DFT results

Crystal, Symmetry, Case, Method, Volume [Å^3/atom], expt.
tetragonal InTe, "I4/mcm, tetragonal", +0.8% uniaxial strain along [001], BEEF-vdW, 35.4, unstrained InTe (Fm-3m): volume 29.22 Å³/atom (diffraction)
tetragonal HfTiNbSn, "P4mm, tetragonal", -0.8% biaxial strain in the (001) plane, GGA-PBEsol, 18.8, -
orthorhombic TlTaF8, "Amm2, orthorhombic", -, WC, 14.1, -
tetragonal Bi2O2Se, "I4/mmm, tetragonal", +0.75% uniaxial strain along [100], r²SCAN0, 18.3, unstrained Bi2O2Se (I4/mmm): volume 18.49 Å³/atom (diffraction)
In2Ga5PSb6, R3m, -, N12, 29.0, -
rhombohedral ZnIn2Se4, "R3m, rhombohedral", -, rev-vdW-DF2, 26.7, ZnIn2Se4 (I-4): volume 26.60 Å³/atom (diffraction)
rhombohedral W3Ti2Si2C7, "R3m, rhombohedral", -1% uniaxial strain along [0001], GGA-PBEsol, 12.0, -
Li3SbS4, I4/mmm, at 4.5 GPa, r²SCAN, 16.3, -
rhombohedral MgCd6S7, "R3m, rhombohedral", -0.75% biaxial strain in the (0001) plane, PET-OMat-S (machine-learned potential), 25.5, -
In4AlN3Sb2, Imm2, -, GGA-PBEsol, 20.5, -
In3P2As, P-4m2, P-4m2 order with 44% unlike pairs, r²SCAN, 26.6, -
fluorite-type GeO2, -, -, SevenNet-l3i5 (machine-learned potential), 9.5, GeO2 (P42/mnm): volume 9.21 Å³/atom (diffraction)
beta-UCdO4, -, +0.8% uniaxial strain along [001], SCAN, 14.2, unstrained UCdO4 (Cmmm): volume 14.09 Å³/atom (diffraction)
monoclinic SnGe5, "P21/m, monoclinic", -, MACE-MPA-0 (machine-learned potential), 25.1, -
MnCo2In3, P4/mmm, -, GGA-PBEsol, 15.2, -
NiRuF6, P312, -3% uniaxial strain along [1-100], r²SCAN, 11.4, -
orthorhombic K2SI3Br3, "Fmm2, orthorhombic", +2.4% biaxial strain in the (001) plane, HSE, 36.6, -
tetragonal CsAuBr2I, "I4/mmm, tetragonal", -, GGA-PBEsol, 35.3, -
Ge2SnSiO8, Pmmm, -, r²SCAN, 9.7, -
tetragonal Cs2SnClBr5, "I4mm, tetragonal", -, PET-MAD-S 1.6 (machine-learned potential), 35.8, -
trigonal ordered Sn1.5Si0.5Pb, "P3m1, trigonal", -, GGA-PBEsol, 34.1, -
tetragonal Sn3Bi, "I-42d, tetragonal", -, r²SCAN, 29.2, -
tetragonal TeO3, "P-421c, tetragonal", -, MACE-MPA-0+D3(BJ) (machine-learned potential), 12.6, TeO3 (R-3c): volume 11.35 Å³/atom (diffraction)
rhombohedral MgHg5Se6, "R32, rhombohedral", -, SevenNet-l3i5 (machine-learned potential), 29.9, -